Computed values

c-BN was studied in GW (G₀W₀@PBE), where its calculated direct band gap equals 10.93 eV. Experiment gives BN (hexagonal (h-BN), P63/mmc) a smallest direct gap of 6.45 eV (film, doped, 300 K, photocurrent excitation spectroscopy).

Mg<sub>2</sub>ZnO<sub>3</sub> [I4/mmm] was studied in WC, where its calculated band-gap energy equals 2.39 eV.

Within PBEsol, W<sub>2</sub>Ru<sub>6</sub>Al<sub>3</sub>Ga [I4mm] is found to have a bulk modulus of 247 GPa.

PbZn<sub>3</sub>S<sub>2</sub>Te<sub>2</sub> [R3m] was studied in optB86b-vdW, where its mean density of states in a window of roughly ±0.2 eV centred on E<sub>F</sub> equals 0.213 states/eV per atom.